Within DFT-LDA, hexagonal Mo3InSe3 (P63/m) (-1.5% strain applied along the [11-20] axis) is found to have an energy relative to the unstrained cell of 0.605 meV/atom and a uniaxial stress, positive in tension of -0.629 GPa. Within GGA-PBEsol, tetragonal Hf2NbTiO8 (P-42m) (under biaxial strain of +1.5% in the (001) plane, other dimensions fixed) (remark: doubtful: the cells may be in different spin or electronic states, so their differences needn't come from the stated change) is found to have a mean distance to the nearest neighbour of 1.965 Å, a shortest distance from Ti to its first shell of neighbours of 1.879 Å and a longest distance from Ti to its first shell of neighbours of 1.879 Å. Within r2SCAN meta-GGA, orthorhombic W2PtNi (Pmmm) ((001) biaxial strain, ε = +1.5%) (remark: doubtful) is found to have an energy relative to the unstrained cell of 12.29 meV/atom. orthorhombic Hf3Ge3N8 (Imm2) was studied in GGA-PBEsol (remark: doubtful), where its mean electronic relative permittivity equals 8.904 and its long-wavelength refractive index (mean over directions) equals 2.984. Within GGA-PBEsol, monoclinic ordered Ga0.125Al0.875As (C2/m) (-2.25% strain applied along the [100] axis) is found to have a volume of 18.0 Å³ per atom. Within revPBE+D3(BJ), orthorhombic ordered Ge0.5Si0.5O2 (Cmmm) (-2% strain applied along the [100] axis) is found to have a volume of 8.6 Å³ per atom. Within HSE06@PBE, LiKBr2 (P4/mmm) is found to have a calculated smallest direct gap of 4.350 eV. PtSSe (P3m1) was studied in PBE+D3(BJ), where its volume equals 18.4 Å³ per atom. hexagonal NbMoSe4 (P-6m2) ((0001) biaxial strain, ε = -1.2%) was studied in WC (remark: doubtful: the differences between the cells may be largely numerical noise or rounding), where its density of states within about 0.2 eV of the Fermi level equals 0.472 states/eV per atom. orthorhombic YGa4N5 (Immm) was studied in PET-OMAD-S (machine-learned potential), where its formation energy equals -0.43 eV per atom. orthorhombic ZrWGe2 (Immm) was studied in r2SCAN meta-GGA (remark: doubtful: it includes the strain energy of another functional's geometry), where its formation energy equals -0.05 eV per atom. SiGe (I-4m2) (at 2 GPa) was studied in r2SCAN meta-GGA, where its volume equals 16.5 Å³ per atom. spinel Y2CdS4 (Fd-3m) (under biaxial strain of +3% in the (001) plane, other dimensions fixed) was studied in GLLB-SC, where its mean electron effective mass equals 0.26 electron masses. Within B3LYP, cubic WO3 (uniaxially strained by -3% along [110], zero transverse strain) is found to have a calculated smallest direct gap of 3.095 eV. When unstrained WO3 (P21/c) is measured, the smallest direct gap is 3.5 eV (direct optical gap, photoelectrochemical). monoclinic HfZr2NbO8 (Cm) was studied in WC, where its volume equals 13.9 Å³ per atom. bcc Fe (Im-3m) (relaxed from bcc) was studied in revPBE, where its net magnetic moment equals 2.19 μB per atom. When Fe (Im-3m) is measured, the saturation moment per atom is 2.2 μB (bcc). hexagonal ordered Ca0.5Ba0.5H2 (P-6m2) was studied in MS2, where its calculated band gap equals 1.05 eV. Within r2SCAN meta-GGA, cubic ordered SrHf0.5Zr0.5O3 (Fm-3m) (remark: without LO-TO splitting) is found to have a highest zone-center phonon frequency of 867 cm⁻¹. Within PET-OMAD-S (machine-learned potential), rhombohedral Al7PAs5Sb (R3m) is found to have a lowest optical phonon at the zone centre (negative if imaginary) of 35.97 cm⁻¹. Within PET-OMat-S (machine-learned potential), rhombohedral SrAsFeReO6 (R3) is found to have a volume of 13.6 Å³ per atom. Within PBE+D3(BJ), trigonal Mo3ReS4Se4 (P3m1) (at 2 GPa) is found to have a density of states within about 0.4 eV of the Fermi level of 0.247 states/eV per atom and a largest spin moment on one atom of 0.000 μB. AlBN2 (P3m1) (+2.4% uniaxial strain along [0001]) was studied in GGA-PBE, where its volume equals 8.5 Å³ per atom. Ta2ZrMoC2 (P3m1) was studied in r2SCAN meta-GGA, where its calculated band gap equals 0.00 eV. Within DFT-LDA, Li2PtOsO6 (R-3) (remark: doubtful: it includes the strain energy of another functional's geometry) is found to have a formation energy of -1.50 eV per atom.